Computed values

Compound, Symmetry, System, measured, Method, Remark, Result
ZnHfN2, P3m1, -, -, "derived from HSE06, and from the study of doping limits (r2SCAN, against HSE06's band edges)", -, doping-limit window width 1.07 eV
CaPd6Bi, #123, B_i defect, -, revTPSS, in a cell of 16 atoms, binding energy of a single interstitial B atom 1.37 eV; V(host + one B atom) − V(host) 8.3 Å^3
kyanite (Al2SiO5), -, Fe_i defect, -, "r2SCAN, against HSE06's band edges", -, depth of the donor charge transition level from the CBM 1.58 eV; EA − EV 6.20 eV; depth ΔE of the deepest defect level from the closer of Ec and Ev 3.62 eV
La4Rh3Si, Pmm2, -, -, DFT-r2SCAN, -, calculated density 7.59 g/cc; energy relative to competing phases 58 meV per atom; crystal binding energy relative to isolated atoms 5.36 eV per atom; density of states at the Fermi energy 0.59 per eV per atom
CaGa4O7, #15, (111) face, -, DFT-r2SCAN, -, VBM depth below vacuum 6.32 eV
LaMn6Sn2Ge4, #191, -, -, DFT-r2SCAN, -, bulk elastic modulus 70 GPa
Ba5Si8O21, C2/c, -, -, r2SCAN+rVV10, -, formation energy per atom -3.23 eV per atom
Zr2Si, P-62m, (30-31) surface, -, DFT-r2SCAN, -, work function φ 3.49 eV
zinc metagermanate ilmenite, -, -, -, G₀W₀@r2SCAN (with r2SCAN's spin-orbit coupling added), -, calculated minimum direct gap minus fundamental gap from G0W0 with spin-orbit coupling 0.22 eV
ScFe48Sn15, #42, -, -, DFT-r2SCAN, -, largest local moment 2.80 μ_B; magnetization 1.63 T; unsigned degree of spin polarisation at EF 25 %; ferromagnetic stabilization energy relative to the lowest competing magnetic order 33 meV per magnetic atom
Ca4Sn2O, #141, (001) face, -, r2SCAN+rVV10, -, E_surf 0.54 J/m2
Sr5Sn2Bi, #140, (102) face, -, r2SCAN+rVV10, -, E_surf 0.71 J/m2
Ni4B3, #62, Al_i defect, -, DFT-r2SCAN, "with one B atom pushed out of its site, with the framework broken", binding energy of a single interstitial Al atom -2.01 eV
Ge2Te3, #12, -, -, r2SCAN+rVV10, -, total magnetic moment per atom 0.00 μ_B/atom
Ag2Al2Se3S, #5, (110) face, -, "HSE06, as a correction to r2SCAN+rVV10", from the mean of two faces 0.3 eV apart, "E_vac − E_VBM (HSE06) 6.36 eV; EA (HSE06, most stable surface) 3.73 eV"
CsGdZnTe3, #63, -, -, DFT-r2SCAN, -, bulk elastic modulus 20 GPa
BaSrRuO4, #107, -, -, DFT-r2SCAN, the magnetic order is undecided, total magnetic moment per atom 0.29 μ_B/atom
NbV5C3, #12, -, -, r2SCAN+rVV10, -, calculated density 6.13 g/cc; energy relative to competing phases 110 meV per atom; crystal binding energy relative to isolated atoms 6.54 eV per atom; density of states at the Fermi energy 0.64 per eV per atom
ZnBe3Te4, #215, -, -, DFT-HSE06, -, calculated direct band gap 2.70 eV; calculated SOC-corrected band gap 2.38 eV
ZrIrGe, Pnma, -, -, DFT-r2SCAN, -, calculated density 11.75 g/cc; energy relative to competing phases -96 meV per atom; crystal binding energy relative to isolated atoms 6.53 eV per atom; density of states at the Fermi energy 0.58 per eV per atom
TiNb12Sn3, Pmmm, compare: mixture, -, LDA against the same mixture relaxed again, -, LDA decomposition energy (compound minus competing-phase mixture) 2 meV per atom
Sr3Au4Al4, #217, -, -, DFT-PBEsol, -, calculated density 7.59 g/cc; energy relative to competing phases 7 meV per atom; density of states at the Fermi energy 0.81 per eV per atom
Tl2HgSnSe4, #121, -, band gap = 1.26 eV, DFT-HSE06, -, calculated direct band gap 1.13 eV
defect chalcopyrite CdAl2Te4, -, -, -, DD-r2SCANH with spin-orbit coupling, -, calculated electronic band gap 2.65 eV